Calculated properties

Ca3GaO (Pm-3m), Pb substituting for Ga, 1 in 7
functional: HSE06
electronic density of states near the Fermi level (within about 0.4 eV): 0.405 states/eV per atom

full-Heusler Co<sub>2</sub>FeSi
functional: r2SCAN
electronic density of states near the Fermi level (within about 0.4 eV): 0.299 states/eV per atom
degree of spin polarisation around E<sub>F</sub>: -4.56 %
maximum local spin moment: 3.132 μB
observed: ordered moment = 2.6 μB (L2_1 full Heusler, for Fe, 300 K, XMCD at L2)

La2Au4ZnGa3 (C222)
functional: SG4
electronic density of states near the Fermi level (within about 0.4 eV): 0.568 states/eV per atom

Y<sub>8</sub>Si<sub>3</sub>Te<sub>3</sub>Se (R-3m), neutral interstitial H (H<sub>i</sub>), 30-atom cell
functional: rev-vdW-DF2
electronic density of states near the Fermi level (within about 0.4 eV): 0.384 states/eV per atom

TaTi<sub>2</sub>Mo<sub>5</sub> (Fmmm)
functional: r2SCAN
electronic density of states near the Fermi level (within about 0.4 eV): 0.940 states/eV per atom

Hf<sub>3</sub>Si<sub>2</sub> (P4/mbm)
functional: r2SCAN
electronic density of states near the Fermi level (within about 0.4 eV): 0.616 states/eV per atom

Ba<sub>2</sub>AgZn<sub>3</sub>In<sub>4</sub> (P-4m2), neutral Ba on the In site (BaIn) (site 2 of 3), 30-atom cell
functional: r2SCAN
electronic density of states near the Fermi level (within about 0.4 eV): 0.513 states/eV per atom

In<sub>4</sub>SbSe<sub>3</sub> (I4/mmm)
functional: PBEsol
electronic density of states near the Fermi level (within about 0.4 eV): 0.330 states/eV per atom

ZrPtNi<sub>4</sub> (F-43m), neutral interstitial N (N<sub>i</sub>), 24-atom cell
functional: LDA
electronic density of states near the Fermi level (within about 0.4 eV): 1.007 states/eV per atom

NbTi<sub>3</sub>O<sub>8</sub> (Pmm2), neutral Nb on the Ti site (NbTi) (site 3 of 3), 24-atom cell
functional: rev-vdW-DF2
electronic density of states near the Fermi level (within about 0.4 eV): 0.527 states/eV per atom

ordered W<sub>0.5</sub>Mo<sub>0.5</sub> (R3), neutral W on the Mo site (WMo) (14-fold site), 32-atom cell
functional: HSE06
electronic density of states near the Fermi level (within about 0.4 eV): 0.343 states/eV per atom

LaPt<sub>4</sub>Pd (P-6m2)
functional: HSE12s
electronic density of states near the Fermi level (within about 0.4 eV): 0.524 states/eV per atom

U<sub>2</sub>Fe<sub>2</sub>Sn (P4/mbm), In atom occupying a Sn lattice site (InSn), 16.7% In
functional: LDA+SOC
remark: doubtful: the average over energy may be far from the value at the Fermi level itself, and can even change the other way
electronic density of states near the Fermi level (within about 0.4 eV): 1.584 states/eV per atom

auricupride (AuCu<sub>3</sub>), Pb atom occupying an Au lattice site (PbAu), 1 in 8
functional: PBEsol
electronic density of states near the Fermi level (within about 0.4 eV): 0.290 states/eV per atom

Zr<sub>2</sub>Nb<sub>3</sub>Fe (R-3m)
functional: LDA
electronic density of states near the Fermi level (within about 0.4 eV): 0.962 states/eV per atom

V2Mo2Al3 (R-3m), neutral Mo vacancy, 28-atom cell
functional: LDA
electronic density of states near the Fermi level (within about 0.4 eV): 0.663 states/eV per atom

CaLa<sub>4</sub>Te<sub>5</sub> (I4/mmm), neutral La on the Ca site (LaCa), 50-atom cell
functional: r2SCAN
electronic density of states near the Fermi level (within about 0.4 eV): 0.613 states/eV per atom

Co<sub>6</sub>NiSi<sub>7</sub> (C2/m)
functional: PBEsol
electronic density of states near the Fermi level (within about 0.4 eV): 0.633 states/eV per atom
degree of spin polarisation around E<sub>F</sub>: -23.81 %
maximum local spin moment: 0.544 μB

C14 Be<sub>2</sub>W, neutral vacancy on the W sublattice (VW), 36-atom cell
functional: PBEsol
electronic density of states near the Fermi level (within about 0.4 eV): 0.255 states/eV per atom

Mg<sub>3</sub>Pd<sub>4</sub>Sb (R-3m), Bi atom occupying a Sb lattice site (BiSb), 1 in 4
functional: optB88-vdW
electronic density of states near the Fermi level (within about 0.4 eV): 0.327 states/eV per atom

NiAgIn<sub>4</sub> (P4/mmm)
functional: rev-vdW-DF2
electronic density of states near the Fermi level (within about 0.4 eV): 0.418 states/eV per atom

Ta<sub>3</sub>WCu<sub>4</sub>Al<sub>4</sub> (Cm), Zr atom occupying a Ta lattice site (ZrTa) (next to 5 Al, 7 Cu, 3 Ta and 1 W), 11.1% Zr
functional: r2SCAN
remark: doubtful: the average over energy may be far from the value at the Fermi level itself, and can even change the other way
electronic density of states near the Fermi level (within about 0.4 eV): 0.425 states/eV per atom

CuTe<sub>2</sub>Se<sub>2</sub> (P-1), neutral vacancy on the Te sublattice (VTe), 30-atom cell
functional: LDA
electronic density of states near the Fermi level (within about 0.4 eV): 0.422 states/eV per atom

LiIrPb2O6 (R3), In substituting for Pb (site 2 of 2), 1 in 8
functional: r2SCAN
electronic density of states near the Fermi level (within about 0.4 eV): 0.376 states/eV per atom